DFT results

Crystal, Symmetry, lab value, Theory, Remark, Result
Sr4FeSe5, "C2/m, #12", -, r²SCAN, -, maximum atomic magnetic moment μ_max 3.18 μ_B; μ_0M_s 0.00 T
MnBe2C2, P-3m1, -, r2SCAN+rVV10, -, maximum atomic magnetic moment μ_max 2.47 μ_B; μ_0M_s 0.00 T; unsigned degree of spin polarisation at EF 0.0 %; energy of the lowest non-ferromagnetic order relative to the ferromagnetic state -30 meV per magnetic atom
CsCoO2, "I4122, #98", "CsCoO2 (Cmce): ordered moment = 2.628 μB (for Co, 300 K, neutron powder diffraction)", r2SCAN+U, -, maximum atomic magnetic moment μ_max 2.69 μ_B; μ_0M_s 0.00 T; energy of the lowest non-ferromagnetic order relative to the ferromagnetic state -333 meV per magnetic atom
fluorite-type manganous fluoride, -, "MnF2 (rutile, P42/mnm): ordered moment = 5 μB (for Mn)", GGA-PBE, -, maximum atomic magnetic moment μ_max 4.33 μ_B; μ_0M_s 0.00 T; energy of the lowest non-ferromagnetic order relative to the ferromagnetic state -26 meV per magnetic atom
Li2YRh3O8, "R-3m, #166", -, r²SCAN, the magnetic order is undecided, maximum atomic magnetic moment μ_max 0.21 μ_B; μ_0M_s 0.00 T; unsigned degree of spin polarisation at EF 2 %; energy of the lowest non-ferromagnetic order relative to the ferromagnetic state 1 meV per magnetic atom
Eu2O2S, "P-3m1, #164", -, r2SCAN+rVV10, -, maximum atomic magnetic moment μ_max 6.01 μ_B; μ_0M_s 1.61 T; unsigned degree of spin polarisation at EF 100 %; energy of the lowest non-ferromagnetic order relative to the ferromagnetic state 9 meV per magnetic atom
Gd2AuBi4, "P-4m2, #115", -, r²SCAN, -, maximum atomic magnetic moment μ_max 7.09 μ_B; μ_0M_s 0.00 T; unsigned degree of spin polarisation at EF 0.0 %; energy of the lowest non-ferromagnetic order relative to the ferromagnetic state -9 meV per magnetic atom
Co2F7, C2/c, -, r2SCAN+U, -, maximum atomic magnetic moment μ_max 3.08 μ_B; μ_0M_s 0.00 T; energy of the lowest non-ferromagnetic order relative to the ferromagnetic state -59 meV per magnetic atom
MnNi2Be2, "P4mm, #99", -, r²SCAN, the magnetic order is undecided, maximum atomic magnetic moment μ_max 3.55 μ_B; μ_0M_s 0.15 T; unsigned degree of spin polarisation at EF 27 %
Ba2ScReO6, Fm-3m, "ordered moment = 0.52 μB (powder, for Re, 6 K, elastic neutron scattering)", r²SCAN, -, maximum atomic magnetic moment μ_max 0.84 μ_B; μ_0M_s 0.00 T; unsigned degree of spin polarisation at EF 0.0 %; energy of the lowest non-ferromagnetic order relative to the ferromagnetic state -15 meV per magnetic atom
Mg2Ni4GeO8, "I4/mmm, #139", -, r2SCAN+U, -, maximum atomic magnetic moment μ_max 1.66 μ_B; μ_0M_s 0.00 T; energy of the lowest non-ferromagnetic order relative to the ferromagnetic state -108 meV per magnetic atom
Cr2Pd4Ge, "I4/mmm, #139", -, GGA-PBE, -, maximum atomic magnetic moment μ_max 3.09 μ_B; μ_0M_s 0.00 T; unsigned degree of spin polarisation at EF 0.0 %; energy of the lowest non-ferromagnetic order relative to the ferromagnetic state -475 meV per magnetic atom
CsFe2Zn2As3, "P4mm, #99", -, r²SCAN, -, maximum atomic magnetic moment μ_max 2.92 μ_B; μ_0M_s 0.00 T; energy of the lowest non-ferromagnetic order relative to the ferromagnetic state -302 meV per magnetic atom
CoBr3, Cmc21, -, r²SCAN, -, maximum atomic magnetic moment μ_max 2.68 μ_B; μ_0M_s 0.00 T; energy of the lowest non-ferromagnetic order relative to the ferromagnetic state -12.9 meV per magnetic atom
AgWF8, "P21/m, #11", -, r2SCAN+U, -, maximum atomic magnetic moment μ_max 0.50 μ_B; μ_0M_s 0.00 T
RbCr2NS2, "P4/mmm, #123", -, r²SCAN, -, maximum atomic magnetic moment μ_max 2.15 μ_B; μ_0M_s 0.00 T; unsigned degree of spin polarisation at EF 0.0 %; energy of the lowest non-ferromagnetic order relative to the ferromagnetic state -13.2 meV per magnetic atom
CdMnWI7, C2, -, r2SCAN+U+rVV10, -, maximum atomic magnetic moment μ_max 4.60 μ_B; μ_0M_s 0.00 T; energy of the lowest non-ferromagnetic order relative to the ferromagnetic state -82.9 meV per magnetic atom
BeFeF5, "C2/c, #15", -, r2SCAN+U, -, maximum atomic magnetic moment μ_max 4.11 μ_B; μ_0M_s 0.00 T; energy of the lowest non-ferromagnetic order relative to the ferromagnetic state -44.4 meV per magnetic atom
GdNiIr4, "Cmmm, #65", -, r²SCAN, -, maximum atomic magnetic moment μ_max 7.02 μ_B; μ_0M_s 0.40 T; unsigned degree of spin polarisation at EF 1 %
Sr2FeO3Br, "P4/nmm, #129", -, GGA-PBE, -, maximum atomic magnetic moment μ_max 3.35 μ_B; μ_0M_s 0.00 T; energy of the lowest non-ferromagnetic order relative to the ferromagnetic state -239 meV per magnetic atom
LiMgCo2H6, P4/mmm, -, r²SCAN, -, maximum atomic magnetic moment μ_max 0.88 μ_B; μ_0M_s 0.00 T; unsigned degree of spin polarisation at EF 0.0 %; energy of the lowest non-ferromagnetic order relative to the ferromagnetic state -53 meV per magnetic atom
Sr2CuPtO6, "I4/m, #87", -, r²SCAN, -, maximum atomic magnetic moment μ_max 0.80 μ_B; μ_0M_s 0.29 T; unsigned degree of spin polarisation at EF 99 %; energy of the lowest non-ferromagnetic order relative to the ferromagnetic state 38 meV per magnetic atom
SrMnGeSi, "I-4m2, #119", -, r²SCAN, -, maximum atomic magnetic moment μ_max 3.87 μ_B; μ_0M_s 0.00 T; unsigned degree of spin polarisation at EF 4 %; energy of the lowest non-ferromagnetic order relative to the ferromagnetic state -167 meV per magnetic atom
FePSe3, P-1, "FePSe3 (R-3): ordered moment = 4.9 μB (for Fe, 15 K, neutron powder diffraction)", r2SCAN+rVV10, -, maximum atomic magnetic moment μ_max 3.44 μ_B; μ_0M_s 0.00 T